DFT results

Q: What does DFT (PBEsol) give for AlAg₂ (space group Cmmm, orthorhombic)?
A: The volume is 16.1 Å³ per atom.

Task: estimate the PET-OMat-S (machine-learned potential) result for Sc2Ti2MoAl3 (space group I-4m2).
Answer: volume 17.5 Å³ per atom

Q: What does rev-vdW-DF2 give for TiSe₂ (space group P6₃mc, hexagonal) (-2% biaxial strain in the (0001) plane)?
A: The volume is 21.4 Å³ per atom.
As measured, unstrained TiSe2 (P-3m1) has a volume of 21.80 Å³/atom (diffraction).

Task: estimate the MACE-MPA-0 (machine-learned potential) result for Pd2PtCd2O8 (space group C2/m).
Answer: volume 13.3 Å³ per atom

Task: estimate the DFT (r2SCAN) result for YNaRbCsCl₆ (space group F-43m, cubic) (-0.8% biaxial strain in the (001) plane).
Answer: volume 30.1 Å³ per atom

Q: What does EAM (force field) give for Ag (space group I4/mmm, tetragonal)?
A: The volume is 17.6 Å³ per atom.
When Ag (Fm-3m) is measured, the volume is 17.05 Å³/atom (293 K, diffraction).

Q: What does hybrid DFT (HSE06) give for Zn₂Pd₃NiCa₄ (space group C2, monoclinic)?
A: The volume is 21.2 Å³ per atom.

Q: What does PET-MAD-S 1.6 (machine-learned potential) give for In4BiS3 (space group I4/mmm)?
A: The volume is 24.9 Å³ per atom.

Task: estimate the DFT (r2SCAN) result for NbBiCa₂O₆ (space group C2/m, monoclinic) (-2% uniaxial strain along [010]).
Answer: volume 13.8 Å³ per atom

Task: estimate the DFT (r2SCAN) result for Zn₂CuMgSe₄ (space group I-42m, tetragonal) (+1% uniaxial strain along [100]).
Answer: volume 23.0 Å³ per atom

Task: estimate the rev-vdW-DF2 result for NbZr₂Hf₂S₁₀ (space group P3m1, trigonal).
Answer: volume 21.6 Å³ per atom

Task: estimate the PET-OMat-S (machine-learned potential) result for HgZn₇Se₇Te (space group P3m1, trigonal).
Answer: volume 25.2 Å³ per atom

Task: estimate the DFT (PBEsol) result for B20 FeSi (-3% biaxial strain in the (110) plane).
Answer: volume 10.3 Å³ per atom

Q: What does DFT (r2SCAN) give for Mo₂VTiO₆ (space group R3, rhombohedral) (-2% uniaxial strain along [0001])?
A: The volume is 10.5 Å³ per atom.

Task: estimate the DFT (r2SCAN) result for Al₅CuAg₂ (space group Cmmm, orthorhombic) (-0.75% biaxial strain in the (010) plane).
Answer: volume 15.5 Å³ per atom

Task: estimate the DFT (PBEsol) result for GaCuPd₄ (space group C2/m, monoclinic).
Answer: volume 13.9 Å³ per atom